As2S3 [Pmn2_1, no. 31] by rVV10 → mean atomic volume 26.5 Å³/atom; vs measured: As2S3 (P21/c): volume = 23.38 Å³/atom (diffraction)
K2Te [Fm-3m, no. 225] by DFT (LDA) → mean atomic volume 41.1 Å³/atom; vs measured: volume = 45.15 Å³/atom (diffraction)
GeSi5 [P3m1, no. 156], (0001) in-plane biaxial strain of -0.75% by DFT-r2SCAN → mean atomic volume 20.3 Å³/atom
Pb2CaBiBr2Cl [P4/mmm, no. 123] by LAK → mean atomic volume 36.9 Å³/atom
SrLa2Ga3 [P4/mmm] by DFT-r2SCAN → mean atomic volume 27.7 Å³/atom
SrMgSi [P42/mmc] by DFT-r2SCAN → mean atomic volume 30.0 Å³/atom
Ba2P [Fm-3m, no. 225] by PET-OMAD-S (machine-learned potential) → mean atomic volume 36.3 Å³/atom
HfPt8 [I4/mmm] by SevenNet-0 (machine-learned potential) → mean atomic volume 16.0 Å³/atom
Au3Mn2 [I4/mmm, no. 139] by SevenNet-0 (machine-learned potential) (remark: not the ground state) → mean atomic volume 17.0 Å³/atom
Hf5Co3 [P4/mmm, no. 123] by SevenNet-0 (machine-learned potential) → mean atomic volume 17.4 Å³/atom
TiN [P6_3/mmc, no. 194], input structure in space group P63/mmc by DFT (LDA) → mean atomic volume 10.7 Å³/atom; vs measured: TiN (Fm-3m): volume = 9.51 Å³/atom (diffraction)
Ba3Sr3As4P2 [P-62m, no. 189] by DFT-PBEsol → mean atomic volume 31.6 Å³/atom
GaBiO4 [Cmmm, no. 65] by DFT-HSE06 → mean atomic volume 11.6 Å³/atom
NbSTe [P3m1, no. 156] by r2SCAN+rVV10 → mean atomic volume 23.6 Å³/atom
GeSi3 [P-6m2] by r2SCAN-L → mean atomic volume 20.6 Å³/atom
Mg2ZrIn5 [C222, no. 21] by MACE-MPA-0 (machine-learned potential) → mean atomic volume 23.5 Å³/atom
ordered Ta0.5Nb1.5Se [P4mm, no. 99], (001) in-plane biaxial strain of +1.5% by vdW-DF3-opt2 → mean atomic volume 19.1 Å³/atom
TiAg [P-3m1, no. 164], (4,4) superlattice by EAM (force field) → mean atomic volume 17.6 Å³/atom; vs measured: TiAg (P4/mmm): volume = 17.17 Å³/atom (diffraction)
ordered Mg0.5Zn0.5Se [R3m, no. 160], (0001) in-plane biaxial strain of +3% by DFT-r2SCAN → mean atomic volume 25.4 Å³/atom
wurtzite BP [P6_3mc, no. 186], uniaxial strain ε = +1% along [11-20] by DFT-PBEsol → mean atomic volume 11.6 Å³/atom; vs measured: unstrained BP (F-43m): volume = 11.77 Å³/atom (diffraction)
Cd2Zn2S3Se [Cmm2, no. 35], uniaxial strain ε = +1.2% along [010] by MACE-MPA-0 (machine-learned potential) → mean atomic volume 24.0 Å³/atom
Ti4Ni3PtGe4 [P-43m, no. 215] by MS0 → mean atomic volume 15.4 Å³/atom
BaAgS2 [P4/mmm, no. 123] by DFT-HSE06 → mean atomic volume 26.1 Å³/atom
Ti6Nb2VZn3 [Cmmm, no. 65], (001) in-plane biaxial strain of +2.4% by PET-OMat-S (machine-learned potential) → mean atomic volume 16.5 Å³/atom
CuZnHgBTe4 [I-4, no. 82] by r2SCAN0 → mean atomic volume 26.0 Å³/atom
Y3BiO [Pm-3m, no. 221] by MS-B86bl → mean atomic volume 22.4 Å³/atom
BaScLiSSe2 [Cmcm, no. 63] by DFT-HSE06 → mean atomic volume 23.4 Å³/atom
CdSiN2 [I-42d, no. 122], (001) in-plane biaxial strain of +2.4% by DFT-r2SCAN → mean atomic volume 11.9 Å³/atom
W3Ge4 [I4/mmm, no. 139] by TM → mean atomic volume 14.9 Å³/atom
LaFe2Ge2 [I4/mmm, no. 139] by PET-OMAD-S (machine-learned potential) → mean atomic volume 16.6 Å³/atom
TiIrRhPt [Pmmm, no. 47] by r2SCAN+SOC → mean atomic volume 14.3 Å³/atom
L10 CoPt [P4/mmm, no. 123], uniaxial strain ε = -1.2% along [110] by MEAM (force field) → mean atomic volume 13.5 Å³/atom; vs measured: unstrained CoPt (P4/mmm): volume = 13.34 Å³/atom (diffraction)